{"compound": "MgYCu₂", "space_group": "Fm3̄m", "method": "r2SCAN", "remark": "without LO-TO splitting", "top zone-centre optical mode [cm⁻¹]": 238}
{"compound": "Na₂Li₂Ca₄SbAsP₂", "space_group": "Pm", "method": "PBEsol", "calculated VBM–CBM gap [eV]": 1.33}
{"compound": "strontium metaniobate", "space_group": "Pbam", "method": "r2SCAN", "calculated VBM–CBM gap [eV]": 3.12, "lab value": "SrNb2O6 (P21/c): band gap 4.18 eV (powder, UV-vis diffuse reflectance absorption edge)"}
{"compound": "CrWCl₆", "space_group": "R3̄", "method": "PBEsol", "remark": "not the ground state", "mean atomic volume [Å3/atom]": 20.6}
{"compound": "Cd₃HgS₂Se₂", "space_group": "R3m", "system": "+1% biaxial strain in the (10-10) plane", "method": "optB88-vdW", "mean atomic volume [Å3/atom]": 28.6}
{"compound": "Na₂MgZrSe₄", "space_group": "P2/m", "method": "PBEsol", "E_f [eV atom⁻¹]": -1.28}
{"compound": "Eu₄CdSTe₄", "space_group": "R3m", "method": "LDA+U", "maximum atom-resolved spin moment [μB]": 6.752}
{"compound": "Ti2CrN", "space_group": "R-3m", "system": "on the lattice of Zr2CrN", "method": "PBEsol", "density of states within about 0.2 eV of the Fermi energy [states/eV per atom]": 1.307, "average band velocity magnitude at EF [10⁵ m/s]": 1.815, "spin polarization near the Fermi level [%]": -9.99, "maximum atom-resolved spin moment [μB]": 3.109}